Calculated properties

At the rVV10 level, monoclinic Cd₂HgSeTeS in C2, no. 5 (remark: doubtful: it includes the strain energy of another functional's geometry) shows an energy of mixing from Cd2HgSeTe2 and Cd2HgSeS2 in the Imm2 structure of 6.067 meV/atom.
According to PBEsol, cubic W₆PtAl in Pm3̄, no. 200 has a formation energy of -0.1 eV per atom.
According to PBEsol+D3, monoclinic Ba₄O₃F₂ in C2/m, no. 12 (remark: doubtful) has a hole mass (harmonic mean over directions) of 2.801 m_e.
According to HSE06, orthorhombic V₅Fe in Cmmm, no. 65 has a lowest optical phonon at the zone centre (negative if imaginary) of 217.9 cm⁻¹.
According to PET-OMAD-S (machine-learned potential), Ba3In2Zn in P4/mmm has a volume of 35 Å³ per atom.
At the evGW0@r2SCAN level, β-cristobalite silica in I4̄2d, no. 122 ([110], [001] shear strain component = +4.5%) shows a calculated band gap of 9.4 eV. As measured, unstrained SiO2 (phase not stated) has a band gap of 8.95 eV.
At the r2SCAN level, monoclinic K₂HgBr₃Cl in Cm, no. 8 shows a mean distance from Cl to its nearest neighbour of 2.472 Å and a mean distance from Br to its nearest neighbour of 2.883 Å.
At the r2SCAN+rVV10 level, rhombohedral Cd₃Hg₂STe₄ in R3m, no. 160 shows a volume of 33 Å³ per atom.
At the r2SCAN level, K3RbMgAs2 in R3m shows a volume of 40 Å³ per atom.
According to GLLB-SC, trigonal MgCd₂S₃ in P3m1, no. 156 ((0001) in-plane biaxial strain of +1.2%) has a mean electron effective mass of 0.21 electron masses.
According to r2SCAN, tetragonal Hf₂Pd₃Ag in P4mm, no. 99 has a resistivity at 300 K of 9 μΩ cm.
According to DD-PBE0, wurtzite MgSe in P63mc (-0.75% uniaxial strain along [11-20]) has a calculated smallest direct gap of 4.102 eV. Experiment gives unstrained MgSe (zinc blende, F-43m) a band gap of 4.05 eV (300 K).
At the r2SCAN level, orthorhombic CsPH₂ in Imm2, no. 44 shows a formation energy of -0.4 eV per atom.
According to WC, cubic mercury telluride (HgTe) in F4̄3m, no. 216 (pressurized to 2 GPa) has a calculated band gap of 0.0 eV. When HgTe (F-43m) at ambient pressure is measured, the band gap is 0 eV (a semimetal, at an unstated temperature).
According to PBE0@PBE, vacancy-ordered double perovskite rubidium hexabromostannate in Fm3̄m, no. 225 ((001) in-plane biaxial strain of +0.75%) has a calculated band gap of 3.1 eV.
According to SevenNet-0 (machine-learned potential), triclinic Ba₃As₂P₄N₈O₆ in P1̄, no. 2 has a volume of 14 Å³ per atom.
According to r2SCAN, Rb2AuCuSe2 in C2/m has a mean electron effective mass of 0.37 electron masses.
At the r2SCAN0 level, trigonal Sb₄Se₄BrCl₃ in P3m1, no. 156 (uniaxial [11̄00] strain of -1.2%) shows a calculated smallest direct gap of 2.244 eV.
According to HSE06, Cu2ZrAs2 in P-3m1 has a formation energy of -0.6 eV per atom.
According to PBEsol, orthorhombic SrPbHf₂O₆ in Imm2, no. 44 has a hole mass (harmonic mean over directions) of 1.795 m_e, a shear modulus (Hill average) of 80.62 GPa, a Young's modulus (Hill average) of 208.0 GPa, a Poisson's ratio (Hill average) of 0.290 and a longitudinal speed of sound in a polycrystal of 5.473 km/s.
At the SevenNet-l3i5 (machine-learned potential) level, CaF2-type platinum dialuminide shows a volume of 18 Å³ per atom. As measured, it has a volume of 17.20 Å³/atom (diffraction).
At the GW (G₀W₀@r2SCAN) level, monoclinic Sc₂InAlN₄ in P2/m, no. 10 (uniaxial [100] strain of +3.6%) shows a calculated band gap of 2.6 eV.
According to PET-OMat-S (machine-learned potential), monoclinic Zn₃Ga₃SbAs₂S₃ in Cm, no. 8 has a bulk modulus of 57 GPa.
According to PBEsol, hexagonal ZrPt₆Si₄ in P6̄m2, no. 187 (constrained to the ZrNi₆Si₄ lattice) has a lowest optical phonon at the zone centre (negative if imaginary) of 60.39 cm⁻¹.
According to PBEsol+D3(BJ), trigonal CsCdGaCl₆ in P312, no. 149 (constrained to the CsPbGaCl₆ lattice) has a calculated smallest direct gap of 3.090 eV.
According to PBEsol, tetragonal Ta₂V₂WMn in P4mm, no. 99 has a bulk modulus of 236 GPa.
According to PBEsol, orthorhombic Ti₃C in Immm, no. 71 has a density of states within about 0.2 eV of the Fermi level of 0.938 states/eV per atom, a mean Fermi velocity of 2.231 10⁵ m/s, a Drude plasma energy (mean over directions) of 3.393 eV and a resistivity times mean free path, ρλ (mean over directions) of 11.54 10⁻¹⁶ Ω m².
At the r2SCAN level, tetragonal Zr₂Pd₃Ag in P4mm, no. 99 shows a formation energy of -0.7 eV per atom.
At the PBEsol level, tetragonal Pd₃Pt in I4/mmm, no. 139 shows a density of states within about 0.2 eV of the Fermi level of 2.027 states/eV per atom, a mean Fermi velocity of 2.698 10⁵ m/s, a Drude plasma energy (mean over directions) of 6.729 eV, a Drude plasma energy (in the basal plane) of 6.931 eV, a Drude plasma energy (along c) of 6.307 eV and a resistivity times mean free path, ρλ (mean over directions) of 4.352 10⁻¹⁶ Ω m².
At the HSE06 level, tetragonal YHfIr₂Al in I4̄m2, no. 119 (constrained to the YTiIr₂Al lattice) shows a calculated band gap of 0.0 eV.
According to v2-sregTM, delafossite PdCoO₂ ([112̄0], [11̄00] shear strain component = +3.6%) has a calculated band gap of 0.0 eV. Experiment gives unstrained PdCoO2 (delafossite, R-3m) a band gap of 0 eV (metallic, no gap).
According to vdW-DF-C09, orthorhombic BaSr₂CaS₄ in Cmmm, no. 65 has a formation energy of -2.5 eV per atom.